First-principles data

Crystal	Space group	System	expt.	Theory	Theoretical band gap E_g [eV]
cadmium diphosphide	R3m, no. 160	-	CdP2 (phase not stated): band gap = 2.02 eV	hybrid DFT (HSE06)	0.00
Ge2H2Cl4	P21/c, no. 14	-	-	HSE06+D3(BJ)	5.39
niobium diphosphide	P6/mmm, no. 191	-	-	DFT (r2SCAN)	0.00
NaBaCoH6	F-43m, no. 216	under +1.12% shear between [110] and [001]	-	LC-ωPBE	9.66
NaO2Cl	Cmcm, no. 63	-	-	hybrid DFT (HSE06)	4.31
In2AsSb	Ima2, no. 46	-	InAs0.50Sb0.50 (alloy, zinc blende, F-43m): band gap = 0.11 eV (film, 5 K, magneto-infrared transmission)	hybrid DFT (HSE06)	0.00
Sn3SeTe2	I4/mmm, no. 139	[001] axis strained by +1.5%, remaining dimensions unchanged	-	MS-B86bl	0.00
LiMnAu2	Fm-3m, no. 225	moments at tetrahedral angles	-	DFT (LDA)	0.00
NiTlTe	C2/m	-	-	vdW-DF-cx	0.00
Bi2Se2Te	R3m	+2% biaxial strain in the (0001) plane	unstrained Bi2Se2Te (alloy, R-3m): band gap = 0.25 eV (ARPES at 10-80 K)	HSE06+D3	0.67
LaRh2Ga2	P4/nmm, no. 129	-	-	DFT (r2SCAN)	0.00
Ti2InN MAX phase	-	+0.8% biaxial strain parallel to (10-10)	unstrained Ti2InN (Cr2AlC type, P63/mmc): band gap = 0 eV (a metal, no gap)	DFT (r2SCAN)	0.00
CdHg2S2Se	Cmc21, no. 36	at 1.5 gigapascals	-	B3LYP	1.16
ZnIn2GeAs4	I-42m, no. 121	with the lattice vectors of ZnIn2SnAs4	-	PBEsol0	0.97
Tl2LiAgBr2Cl2	Pmm2, no. 25	with the lattice vectors of Cs2LiAgBr2Cl2	-	hybrid DFT (HSE06)	3.08
HgTa2O6	P42/mnm, no. 136	+3% biaxial strain parallel to (001)	-	hybrid DFT (HSE06)	3.74
sigma-Ta2Al	P42/mnm, no. 136	(001) plane strained biaxially by +2.4%, remaining dimensions unchanged	unstrained Ta2Al (P42/mnm): band gap = 0 eV (metallic, no gap)	DFT-PBEsol	0.00
MgHgZn8Se6Te4	C2	-	-	r2SCANh	1.76
InAlTe2	Cm, no. 8	-	-	DFT (r2SCAN)	0.84
Cu2In2Te3S	C2, no. 5	under uniaxial strain of +1.6% in the [001] direction	-	GW (G₀W₀@HSE06)	0.96
Pb3SnS2Se2	Pmm2	+1.5% uniaxial strain along [100]	-	SOGGA	0.00
HfZrTaTe6	Cm, no. 8	-	-	DFT (r2SCAN)	0.00
Ni4Ru3Al	Pmmm, no. 47	-0.75% biaxial strain parallel to (001)	-	WC	0.00
BaSr3Pd	I4mm, no. 107	-	-	HSE03	0.00